Calculated properties

With rev-vdW-DF2, we obtain for a Ta dopant on a W site in WMoSe₄ (P6̄m2) (1 of 4 replaced) a lattice constant a of 3.326 Å, a lattice constant c of 12.93 Å, a mean distance from the doped site to its 6 nearest neighbours of 2.574 Å and a change in volume per atom of 0.450 %.
With r2SCAN meta-GGA, we obtain for a (100)-oriented YRu₂Si₂ surface (I4/mmm) (6.2-Å-thick slab) a mean distance to the nearest neighbour of 2.496 Å, a distance between the film's outermost nuclei of 4.183 Å and a shortest distance between two atoms of 2.322 Å.
Calculations on a (100)-oriented VWN₂ surface (Imm2) (9.8-Å-thick slab) with r2SCAN meta-GGA yield a calculated band gap of 0.00 eV.
With DFT (PBEsol), we obtain for Ta₄Nb₂N₃ (Cm) a volume of 13.1 Å³/atom.
With DFT (PBEsol), we obtain for Cs2HF (R-3m) an elastic constant C33 of 25.75 GPa, an elastic constant C44 of 12.11 GPa, a Poisson's ratio (Hill average) of 0.267, a longitudinal speed of sound in a polycrystal of 2.616 km/s, a transverse speed of sound in a polycrystal of 1.476 km/s and an elastic Debye temperature of 160.4 K.
With PBE+D3(BJ), we obtain for a (100)-oriented θ-Al₂O₃ surface (11.6-Å-thick slab) a calculated band gap of 4.33 eV. Experiment gives bulk Al2O3 (θ, C2/m) a band gap of 7.4 eV.
With r2SCAN meta-GGA, we obtain for a neutral Si interstitial in GeSi7 (Amm2) (32-atom cell, Si-rich) (remark: doubtful: it includes the strain energy of another functional's geometry) a defect formation energy of 4.16 eV.
Calculations on a (100)-oriented ε-Cu₃Sn surface (Pmmn) (6.4-Å-thick slab) with DFT (PBE) (remark: doubtful: it includes the strain energy of another functional's geometry) yield a surface energy of 1.04 J/m2.
Calculations on a (100)-oriented LaYV₂O₈ surface (I4̄m2) (7.3-Å-thick slab) with DFT (PBEsol) yield a mean distance to the nearest neighbour of 1.804 Å, a distance between the film's outermost nuclei of 6.298 Å and a shortest distance between two atoms of 1.649 Å.
With r2SCAN meta-GGA, we obtain for an Ag dopant on a Ge site in rutile GeO₂ (P4₂/mnm) (1 of 8 replaced) (remark: doubtful) a net spin moment of the cell of 0.500 μB and a largest spin moment on one atom of 0.203 μB.
Calculations on a neutral In vacancy (next to 4 P) in In3Ga2P3As2 (Cm) (30-atom cell) with DFT (PBE) yield a mean outward shift of the defect site's first shell of neighbours of -0.221 Å and a largest shift of a host atom of 0.272 Å.
Calculations on a (112̄0)-oriented TiO₂ surface (P6₂22) (6.7-Å-thick slab) with r2SCAN meta-GGA yield an electron affinity of 4.00 eV. When TiO2 (rutile, P42/mnm) is measured, the electron affinity is 3.9 eV (approximate).
With DFT (PBE), we obtain for AgInS2 (R-3m) a lattice constant a of 3.820 Å, a lattice constant c of 19.32 Å, a density of 5.853 g/cm³, a mean distance to the nearest neighbour of 2.703 Å and a shortest distance between two atoms of 2.675 Å. When it is measured, a = 3.772, c = 19.349 Å (293 K, synchrotron powder X-ray diffraction). When AgInS2 (chalcopyrite, I-42d) is measured, the density is 5 g/cm³ (low-temperature form).
Calculations on neutral antisite Ru on the Mo sublattice in MoRu (P6̄m2) (supercell size: 36 atoms, chemical potential limit: Ru-rich) with PET-OMAD-S (machine-learned potential) yield a defect formation energy of -0.31 eV.
Calculations on a (100)-oriented CoCuGe₂ surface (Pmn2₁) (7.1-Å-thick slab) with DFT (PBE) yield a surface energy of 1.30 J/m2.
Calculations on a (110)-oriented AlAs surface (10.1-Å-thick slab) with rSCAN yield an electron affinity of 4.50 eV. Experimentally, AlAs (F-43m) has an electron affinity of 3.5 eV (approximate value).
With r2SCAN meta-GGA, we obtain for a S dopant on a P site (next to 2 P) in HgP₄ (P2₁/c) (1 of 24 replaced) a lattice constant a of 5.563 Å, a lattice constant b of 5.233 Å, a lattice constant c of 7.790 Å, a mean distance from the doped site to its 2 nearest neighbours of 2.198 Å and a change in volume per atom of 0.185 %.
Calculations on Nb₂AsP (Imm2) with PET-MAD-S 1.6 (machine-learned potential) yield a volume of 16.8 Å³/atom.
Calculations on ZnCd₃P₈ (C222) with PBE+D3 yield a mean electron mass of 0.28 m_e.
With DFT-LDA, we obtain for Ga₅AlN₆ (Cm) a calculated widest gap near the Fermi level of 2.002 eV and a calculated gap between filled and empty levels of 2.002 eV.
Calculations on Zr3CN2 (Immm) with DFT (PBE) yield a density of 6.969 g/cm³, a mean distance to the nearest neighbour of 2.307 Å, a lattice constant a of 3.280 Å, a lattice constant b of 4.630 Å, a lattice constant c of 9.844 Å and a mean distance from N to its 6 nearest neighbours of 2.324 Å.
Calculations on HfZr₂TiN₄ (Pmm2) with DFT (PBE) yield a density of states within about 0.4 eV of the Fermi level of 0.302 states/eV per atom.
Calculations on the (10-10) surface of wurtzite ZnTe (P63mc) (14.8 Å film) with rev-vdW-DF2 yield a calculated smallest direct gap of 1.532 eV. When ZnTe (P63mc) is measured, the band gap is 2.3 eV (nanostructure, micro-photoluminescence of single nanowires at room temperature).
Calculations on a Mn dopant on a Mg site in Mg₂VBr₆ (P3̄1m) (1 of 6 replaced) with DFT (PBEsol) yield a net spin moment of the cell of 14 μB and a largest spin moment on one atom of 4.360 μB.